DFT results

monoclinic ordered PbGe0.25Sn0.75 (P2) / rVV10 / formation enthalpy: 0.20 eV per atom
hexagonal Pd6GeSi2 (P-62m) / MACE-MPA-0 (machine-learned potential) (remark: without LO-TO splitting) / top zone-centre optical mode: 341 cm⁻¹
lonsdaleite (C) (P63/mmc), +0.8% biaxial strain in the (0001) plane / SevenNet-0 (machine-learned potential) / E_strained − E_unstrained: 2.307 meV per atom / average in-plane stress (σ_xx + σ_yy)/2 (tensile > 0): 7.943 GPa
monoclinic ordered Ge0.25Si0.75O2 (C2), biaxially strained by -1.2% in the (001) plane / r²SCAN / computed bandgap: 5.58 eV
Ta5NbN3 (Cm), +2% biaxial strain in the (001) plane, other dimensions held / r²SCAN (remark: doubtful) / E_strained − E_unstrained: 21.77 meV per atom
In3GaS4 (Pm) / PBE+D3(BJ) (remark: doubtful) / static k value: 9.8
trigonal SbBP2 (P-3m1) / revTPSS / computed bandgap: 0.00 eV
Ge3Si3N8 (C2), -2% uniaxial strain along [001] / PBEsol / length of lattice vector a: 9.308 Å / lattice parameter b: 6.682 Å / lattice parameter c: 6.446 Å / ρ_calc: 4.742 g/cm³ / average nearest-neighbour interatomic distance: 1.759 Å / shortest center-to-vertex distance in the Ge coordination polyhedron: 1.830 Å
Al4As3Sb (R3m), +3.6% biaxial strain in the (10-10) plane, other dimensions held / LDA (remark: doubtful: the gap is so narrow that the bands may be crossed or inverted) / computed lowest direct band-gap energy E_dir: 0.124 eV
tetragonal KScAg4O4 (I-4m2) / mBJ / direction-averaged hole mass m_h (harmonic mean): 2.111 mₑ
trigonal VSe2 (P-3m1) / LDA (remark: not the ground state) / N(E) within ~0.2 eV of E_F: 0.749 states/eV per atom / ⟨v_F⟩: 3.269 10⁵ m/s / highest spin moment of any atom: 0.000 Bohr magnetons
monoclinic RuNiGe2 (P21) / PBE (remark: doubtful) / N(E) within ~0.2 eV of E_F: 0.192 states/eV per atom
tetragonal ordered Hf0.5Zr0.5NbO4 (P-4m2), biaxially strained by -2% in the (001) plane / PBE / length of lattice vector a: 3.514 Å / lattice parameter c: 10.44 Å / ρ_calc: 7.515 g/cm³ / average nearest-neighbour interatomic distance: 2.034 Å / shortest center-to-vertex distance in the Zr coordination polyhedron: 2.053 Å / maximum first-shell bond length around zirconium: 2.053 Å
Ga3AlO6 (R32), on the lattice of In3AlO6 / LDA / computed lowest direct band-gap energy E_dir: 1.347 eV; vs expt.: Al0.5Ga1.5O3 (alloy, monoclinic beta, C2/m): band gap 5.15 eV (film, XPS energy loss onset)
orthorhombic GeS2 / LDA / formation enthalpy: -0.40 eV per atom; vs expt.: GeS2 (phase not stated): formation enthalpy -125.4 kJ/mol (298 K)
NaNdO2 (I41/amd), on the lattice of NaGdO2 / PBEsol+U (remark: doubtful: the cell isn't fully relaxed) / highest spin moment of any atom: 2.906 Bohr magnetons
VIrSi (F-43m) / LDA / lowest ω_opt(Γ) (< 0 if imaginary): 260.7 cm⁻¹
zinc-blende GaSb, uniaxially strained by +2% along [001] / PBE / atomic volume: 30.2 Å^3/atom
tetragonal Ru3RhAl4 (P4/mmm), P4/mmm site ordering, fraction of unlike pairs = 50% / vdW-DF-cx / computed bandgap: 0.00 eV
orthorhombic BAlAs2 (Pmn21) / revTPSS / atomic volume: 17.9 Å^3/atom
Bi3V3N8 (Pm), -1.6% uniaxial strain along [100] / PBE / maximum first-shell bond length around bismuth: 2.313 Å / average transverse strain: 0.329 %
monoclinic TlTi5Se8 (C2/m), pressurized to 2 GPa / LDA / N(E) within ~0.4 eV of E_F: 0.629 states/eV per atom
tetragonal TiTaC2 (P4/mmm) / PET-OMAD-S (machine-learned potential) / stiffness matrix element C44: 130.6 GPa / Poisson's ratio from the Hill-averaged bulk and shear moduli: 0.239 / polycrystalline longitudinal sound velocity: 7.043 km s⁻¹ / transverse acoustic velocity v_T in polycrystalline form: 4.125 km s⁻¹ / θ_D^el: 623.0 K
tetragonal YSc2InN4 (P4mm), pressurized to 5 GPa / PBE / (V − V_0)/V_0: -2.782 %
orthorhombic TaVO5 (Pmm2) / PBEsol / computed bandgap: 0.84 eV
rhombohedral ordered Sn0.3Si0.7 (R3m), biaxially strained by -1% in the (0001) plane / PBEsol / strain perpendicular to the (0001) plane: 0.483 %
hexagonal BaVS3 / PW91 (remark: doubtful: it includes the strain energy of another functional's geometry) / formation enthalpy: -1.39 eV per atom
W2Mo3N5 (P-6m2), +2.4% uniaxial strain along [0001], other dimensions held / r2SCAN+rVV10 (remark: doubtful: it includes the strain energy of another functional's geometry) / E_strained − E_unstrained: 22.54 meV per atom
monoclinic InScO3 (C2/m) / PBEsol / direction-averaged hole mass m_h (harmonic mean): 2.626 mₑ
VMoN2 (P63/mmc) / PBE / ρ_calc: 7.772 g/cm³ / average nearest-neighbour interatomic distance: 2.096 Å / length of lattice vector a: 2.795 Å / lattice parameter c: 11.05 Å / V-site bond length averaged over the 6 nearest neighbours: 2.066 Å
2H-CuAlO2 / PET-MAD-S 1.6 (machine-learned potential) / compression modulus: 178 GPa; vs expt.: CuAlO2 (R-3m): bulk modulus 200 GPa (high-pressure X-ray diffraction)
monoclinic ordered In0.5Ga0.25Al0.25Sb (Pm), biaxially strained by +1.6% in the (100) plane / PET-OMAD-S (machine-learned potential) / E_strained − E_unstrained: 2.909 meV per atom / average in-plane stress (σ_xx + σ_yy)/2 (tensile > 0): 0.902 GPa